Calculated properties

Mn₃MoO₆ in R3; r2SCAN+U; cell volume per atom: 11 Å³/atom
ErSCl in Pmmn; r2SCAN+rVV10; cell volume per atom: 26 Å³/atom
o-MoRuP; r²SCAN; cell volume per atom: 13 Å³/atom
HfBi in Cmcm; r²SCAN; cell volume per atom: 25 Å³/atom
KP2N3F2 in P-31m; r²SCAN; cell volume per atom: 15 Å³/atom
WReAl in P4/nmm; r²SCAN; cell volume per atom: 15 Å³/atom
NaMgBi in P6₃mc; r2SCAN+rVV10; cell volume per atom: 27 Å³/atom
RbAlF₄ in Amm2; r²SCAN; cell volume per atom: 15 Å³/atom; vs expt.: RbAlF4 (P4/mbm): volume = 13.84 Å³/atom (diffraction)
rutile TaO2 in P42/mnm; HSE; cell volume per atom: 12 Å³/atom; vs expt.: TaO2 (I41/a): volume = 11.31 Å³/atom (diffraction)
Mg₂CuAl₃ in P6₃/mmc; r²SCAN; cell volume per atom: 17 Å³/atom
AgTeS in P2₁3; r²SCAN; cell volume per atom: 24 Å³/atom
PbNiF₈ in R3̄; r2SCAN+rVV10; cell volume per atom: 11 Å³/atom
arsenopyrite-type RuSbTe; r2SCAN+rVV10; cell volume per atom: 22 Å³/atom
ScRhSn in Pnma; GGA-PBE; cell volume per atom: 20 Å³/atom
NaAlMo₂O₈ in P3̄m1; r²SCAN; cell volume per atom: 14 Å³/atom; vs expt.: NaAlMo2O8 (C2/c): volume = 14.07 Å³/atom (diffraction)
AlSb; r2SCAN+rVV10; cell volume per atom: 29 Å³/atom; vs expt.: volume = 28.86 Å³/atom (diffraction)